compound & symmetry & system & theory & remark & result & expt. \\
\hline
YC & P63/mmc & - & optB88-vdW & - & density of states within about 0.2 eV of the Fermi level 1.072 states/eV per atom; mean Fermi velocity 2.912 10⁵ m/s; energy relative to the Cmcm structure 181.2 meV/atom & - \\
Hf5Os4Co & P4/mmm & -3% biaxial strain in the (001) plane & AM05 & - & density of states within about 0.2 eV of the Fermi level 0.437 states/eV per atom; largest spin moment on one atom 0.768 μB & - \\
γ-SeO2 & Pmc21 & +3.6% shear strain between [001] and [100] & rev-vdW-DF2 & - & mean electron effective mass 0.89 m_e & - \\
Al$_{2}$Fe$_{3}$ & #43 & - & PBEsol & - & volume 12.1 Å³/atom & - \\
Au$_{2}$HfTi & #12 & - & HSE06 & - & density of states within about 0.2 eV of the Fermi level 0.324 states/eV per atom; spin polarisation near the Fermi level -3.61 %; largest spin moment on one atom 1.306 μB & - \\
Al$_{3}$As$_{2}$Sb & #164 & - & PET-OMAD-S (machine-learned potential) & - & shear modulus (Hill average) 35.26 GPa; Young's modulus (Hill average) 91.09 GPa; elastic constant C11 123.7 GPa; elastic constant C12 48.77 GPa; elastic constant C13 48.92 GPa; elastic constant C33 115.9 GPa & - \\
3R-AgO$_{2}$Sc & - & - & HSE06 & - & density 5.540 g/cm³; mean distance to the nearest neighbour 2.085 Å; lattice constant a 3.217 Å; lattice constant c 18.55 Å; mean distance from the Ag site to its 2 nearest neighbours 2.075 Å & a = 3.211, c = 18.538 Å (3-layer polytype, powder) \\
FeIrPd$_{6}$ & #123 & - & PBEsol+SOC & - & net magnetic moment 0.48 μB/atom & - \\
ZrS$_{2}$ (zirconium(IV) sulfide) & #166 & - & LDA & - & bulk modulus 42 GPa & ZrS2 (P-3m1): bulk modulus = 32.7 GPa (powder, synchrotron XRD without pressure medium) \\
Ga$_{2}$MgRh$_{4}$Zn & #123 & P4/mmm order with 100% unlike pairs & PBEsol & - & density of states within about 0.4 eV of the Fermi level 0.310 states/eV per atom & - \\
Ga$_{2}$LaPt$_{2}$ & #129 & - & r2SCAN & doubtful: the cell is unstable against strain in DFT & elastic constant C11 149.8 GPa; elastic constant C12 86.62 GPa; elastic constant C13 130.6 GPa; elastic constant C33 153.4 GPa; elastic constant C44 43.15 GPa & - \\
R-niobia & - & +2.4% uniaxial strain along [001] & vdW-DF3-opt1 & - & volume 14.2 Å³/atom & unstrained Nb2O5 (C2/m): volume = 14.64 Å³/atom (diffraction) \\
C$_{6}$H$_{8}$O$_{5}$ & #13 & at 2 GPa & r2SCAN+rVV10 & - & computed band gap 2.92 eV & - \\
Al$_{2}$IrMn$_{2}$PtRu$_{2}$ & #115 & on the lattice of Mn2IrCo2PtAl2 & HSEsol & - & density of states within about 0.2 eV of the Fermi level 0.474 states/eV per atom; spin polarisation near the Fermi level 72.45 %; largest spin moment on one atom 3.868 μB & - \\
GeTe$_{4}$Zn$_{2}$ & #121 & - & PET-OMAD-S (machine-learned potential) & - & volume 29.7 Å³/atom & - \\
CrS (chromium monosulfide) & #194 & - & HSE06 & - & density of states within about 0.2 eV of the Fermi level 0.448 states/eV per atom; largest spin moment on one atom 3.009 μB & CrS (C2/c): ordered moment = 3.4 μB (for Cr, 77 K) \\
Al$_{2}$GeSb$_{2}$SnTe$_{8}$ & #6 & on the lattice of Sc2SnGeSb2Te8 & r2SCAN+rVV10 & doubtful: the gap is so narrow that the bands may be crossed or inverted & computed smallest direct gap 0.321 eV & - \\
NiTi & P31m & -1% uniaxial strain along [0001] & PET-OMat-S (machine-learned potential) & - & volume 13.5 Å³/atom & unstrained NiTi (P21/m): volume = 13.68 Å³/atom (diffraction) \\
AuW$_{3}$ & #223 & +1.6% uniaxial strain along [111] & v2-sregTM & doubtful & density of states within about 0.2 eV of the Fermi level 0.626 states/eV per atom & - \\
Fe$_{3}$GeO$_{4}$ & #121 & - & r2SCAN & not the ground state & formation energy -1.01 eV/atom & - \\
S$_{6}$Sn$_{2}$Zr & #162 & - & HSEsol & - & computed smallest direct gap 1.563 eV & - \\
Rb3KZn2Pb2 & Pm & on the lattice of Rb3KCd2Pb2 & HSEsol & - & computed band gap 0.33 eV & - \\
Hf2SnS4Se2 & P-3m1 & - & TASK & - & computed band gap 1.24 eV & - \\
BaAl2O4 & P6322 & - & PBEsol & - & volume 14.8 Å³/atom & volume = 14.88 Å³/atom (diffraction) \\